Calculated properties

aluminium antimonide
functional: SevenNet-l3i5 (machine-learned potential)
maximum zone-centre vibrational frequency of the computational cell: 278.8 cm⁻¹

Ge$_2$Sb$_2$Se$_2$Te$_2$S (Cm, #8)
functional: PBE
formation energy: -0.12 eV atom⁻¹

SrEuSi$_2$Ge$_2$ (Imm2, #44)
functional: r2SCAN
spin polarisation near the Fermi level: 73.20 %
largest local magnetic moment (spin contribution): 6.455 μ_B

Ti3Nb2N5 (C2/m), O substituting for N (site 3 of 3), 1 in 15
functional: SevenNet-l3i5 (machine-learned potential)
substitution energy: -1.21 eV

orthorhombic germanium(II) selenide, two-dimensional structure, 2-layer slab
functional: vdW-DF-cx
E$_{vac}$ − E$_{CBM}$: 3.65 eV
experimental value: GeSe (Pnma): electron affinity 4.27 eV (ionisation energy less the band gap)

SnGe$_3$Si$_2$N$_8$ (Pm, #6), neutral N vacancy (site 1 of 8), 28 atoms per supercell
functional: r2SCAN
calculated largest energy gap near the Fermi level: 0.662 eV
calculated HOMO-LUMO gap: 0.000 eV

WMoS$_4$ (Pmmn, #59), two-dimensional structure, thickness 1 layer
functional: HSE06@PBE
calculated band gap: 2.37 eV
experimental value: WMoS4 (alloy, P63/mmc): optical gap 1.87 eV (1 layer, reflectance contrast at room temperature)

HgZnSeSO8 (Pm)
functional: PBEsol
V/N: 12.5 Å³ per atom

Sc$_5$AlN$_6$ (P2/m, #10), O substitutional on N (site 2 of 4), 1 in every 12 substituted
functional: r2SCAN
lattice parameter along the a axis: 5.440 angstrom
lattice constant b: 3.134 angstrom
unit-cell edge length c: 7.679 angstrom
⟨d⟩ from the doped site to its 6 NNs: 2.262 angstrom
ΔV/V (per-atom volumes): -0.507 %

Sn$_2$Si$_3$Ge$_5$C$_{10}$ (C2, #5)
functional: MACE-MPA-0 (machine-learned potential)
V/N: 12.5 Å³ per atom

La2Al2I (P63/mmc), (11-20) surface, 6.5 Å film
functional: PET-OMAD-S (machine-learned potential)
surface energy: 0.77 J/m²

Ga$_3$PAs$_2$ (P3m1, #156), neutral Ga-on-As antisite defect (site 1 of 2), in-plane biaxial strain of +0.5%, (0001) orientation (pseudocubic {111}), 24-atom simulation cell, elemental phases as reference
functional: PET-OMat-S+D3(BJ) (machine-learned potential)
defect formation enthalpy ΔH$_f$: 1.92 eV

Si3Se2O4 (C2), Sb substituting for Si (4-fold site), 1 in 9
functional: PBE
lattice parameter along the a axis: 5.294 angstrom
lattice constant b: 10.52 angstrom
unit-cell edge length c: 6.023 angstrom
⟨d⟩ from the doped site to its 2 NNs: 1.987 angstrom
ΔV/V (per-atom volumes): 2.437 %

Ge$_2$SnN$_4$ (I$\bar{4}$2d, #122)
functional: PBE
remark: doubtful
hole effective mass (harmonic mean over directions): 2.132 m_e

InGaAlAs$_3$ (Imm2, #44), (100) surface plane, film thickness 4.2 Å
functional: HSE06
E$_{vac}$ − E$_{CBM}$: 3.46 eV

beta-tritin tetranitride (P6$_3$/m, #176), (0001) surface plane, film thickness 3.5 Å
functional: LDA
remark: doubtful: it includes the strain energy of another functional's geometry
surface energy: 0.96 J/m²

InAlO$_3$ (Cm, #8)
functional: vdW-DF-C09
V/N: 11.1 Å³ per atom

In$_4$SbAs$_3$ (P$\bar{4}$3m, #215)
functional: PBEsol
mixing energy relative to InAs and InSb in the F$\bar{4}$3m structure: 17.14 meV atom⁻¹

TiTaNbC3 (P3m1), Sn substituting for Ta, 1 in 4
functional: PBEsol
density of states within about 0.4 eV of the Fermi energy: 0.301 states/eV per atom

AuBr (P42/ncm), sheet, 1 layer
functional: r²SCAN+D3(BJ)
⟨d$_{NN}$⟩: 2.483 angstrom
thickness t measured between outermost atomic centres: 4.035 angstrom
lattice parameter along the a axis: 5.793 angstrom
lattice constant b: 5.954 angstrom

SnSi$_3$ (Pmma, #51), (100) surface plane, H-passivated thin film, t = 7.9 Å
functional: PBE
remark: doubtful: it includes the strain energy of another functional's geometry
E$_{surf}$ with the bulk solid and H$_2$ molecules as reference states: 0.100 J/m²

GaAl4P5 (R3m), (11-20) surface, 7.8 Å film
functional: PBE+D4
E$_{vac}$ − E$_{CBM}$: 4.45 eV

CSi$_3$ (R3m, #160), (11$\bar{2}$0) surface plane, film thickness 6.8 Å
functional: PBEsol
calculated band gap: 0.00 eV

In$_4$GaAs$_2$Bi$_3$ (I$\bar{4}$m2, #119), (100) surface plane, film thickness 4.6 Å
functional: r2SCAN
E$_{vac}$ − E$_{CBM}$: 4.14 eV